Computed values

Q: What does MACE-MPA-0+D3(BJ) (machine-learned potential) give for monoclinic HfTiSn₂S₈ (space group C2/m) (remark: without LO-TO splitting)?
A: The top zone-centre optical mode is 339 1/cm.

Task: estimate the r2SCAN result for monoclinic H₂InFeO₄ (space group Pm) (remark: not the ground state).
Answer: magnetization M 0.62 Bohr magnetons per atom

Q: What does PBE+D3(BJ) give for tetragonal CuSnO₂ (space group P4mm)?
A: The volume is 15.4 Å^3/atom.

Task: estimate the PBE+D3(BJ) result for rhombohedral GaAlP₂ (space group R3m) (+2% equibiaxial strain in (11-20)) (remark: doubtful).
Answer: electron effective mass 0.41 m₀

Q: What does PBE give for cubic Ba₂AgSb (space group Fm-3m) (+0.5% equibiaxial strain in (110))?
A: The volume is 36.6 Å^3/atom.

Task: estimate the LDA result for trigonal TiS₂ (space group P-3m1) ((0001) biaxial strain, ε∥ = +3%, ε⊥ = 0) (remark: doubtful).
Answer: density of electronic states g(E) within roughly 0.2 eV on either side of the Fermi level 0.167 states/eV per atom

Q: What does PBE give for Si2N2O (space group Cmc21) (+0.5% biaxial strain in the (001) plane)?
A: The volume is 12.3 Å^3/atom.
When unstrained Si2N2O (Cmc21) is measured, the volume is 11.76 Å³/atom (diffraction).

Q: What does MACE-MPA-0+D3(BJ) (machine-learned potential) give for monoclinic Y₂CdZrO₆ (space group P2₁/c)?
A: The formation energy is -3.12 eV atom⁻¹.

Task: estimate the PBEsol result for rhombohedral BiRuO₃ (space group R3c).
Answer: single-crystal elastic constant C33 217.9 GPa, single-crystal elastic constant C44 87.68 GPa, isotropic Poisson ratio (VRH) 0.349, longitudinal wave velocity of the polycrystalline aggregate 5.179 km/s, polycrystalline transverse sound velocity 2.491 km/s and Debye temperature from elastic constants 366.4 K

Q: What does PBE give for orthorhombic SnAl₃ (space group Cmmm)?
A: The volume is 19.8 Å^3/atom.

Task: estimate the PBE+D3(BJ) result for rhombohedral ScTe₂Sb₃Se (space group R3m).
Answer: volume 27.9 Å^3/atom

Task: estimate the r2SCAN result for cubic SrTiO₃ (-3% [111] uniaxial strain).
Answer: volume 11.8 Å^3/atom
In the lab, unstrained SrTiO3 (Pm-3m) shows a volume of 11.91 Å³/atom (diffraction).

Task: estimate the rev-vdW-DF2 result for monoclinic W₂Ta₂STe₇ (space group Cm).
Answer: formation energy -0.27 eV atom⁻¹

Q: What does SevenNet-0+D3(BJ) (machine-learned potential) give for hexagonal Bi₂GaAlO₆ (space group P-6m2)?
A: The volume is 13.2 Å^3/atom.

Q: What does PET-OMAD-S (machine-learned potential) give for GeSi2 (space group P3m1) (-1.6% biaxial strain in the (11-20) plane)?
A: The volume is 20.4 Å^3/atom.

Q: What does r2SCAN give for tetragonal TiNbC₂ (space group P4/mmm)?
A: The bulk modulus K is 290 GPa.